Calculations on a 2D form of TiPtSe$_4$ with PBE yield a mean nearest-neighbor separation of 2.549 Å, a thickness d from the bottommost to the topmost atom of 3.058 Å, an a-axis length of 3.655 Å, a length of lattice vector b of 6.114 Å and a mean distance between the titanium site and the 6 closest atoms of 2.581 Å.
With PET-OMAD-S (machine-learned potential), we obtain for ordered In$_{0.5}$Ga$_{0.5}$N in P3m1, trigonal (+1.5% biaxial strain in (0001), no Poisson relaxation) a lowest ω$_{opt}$(Γ) (< 0 if imaginary) of 102.4 cm-1.
With r2SCAN, we obtain for MnP-type NiSi in Pnma, orthorhombic (-2.4% biaxial strain in (010), no Poisson relaxation) an electronic density of states near the Fermi level (within about 0.2 eV) of 0.220 states/eV per atom.
Calculations on RuFeS4 in P2/m with WC yield a bulk modulus B$_0$ of 174 GPa.
With EAM (force field), we obtain for Fe$_6$PtPd$_5$ in P4/mmm, tetragonal (-1.6% [100] uniaxial strain) a mean atomic volume of 13.2 A^3/atom.
Experimentally, Mg0.2Zn0.8O (wurtzite, P63mc) has a band gap of 3.58 eV (film, 300 K, UV-Vis transmittance and reflectance). With PBE, we obtain for ordered Mg$_{0.2}$Zn$_{0.8}$O in R3m, rhombohedral (at a pressure of 10 GPa) a calculated electronic band gap of 0.98 eV.
Calculations on GaAl2As3 in Imm2 with PBEsol yield a direction-averaged hole mass m$_h$ (harmonic mean) of 0.183 m0.
As measured, AlAs (F-43m) has a volume of 22.67 Å³/atom (diffraction). With LDA, we obtain for B1 AlAs a mean atomic volume of 17.7 A^3/atom.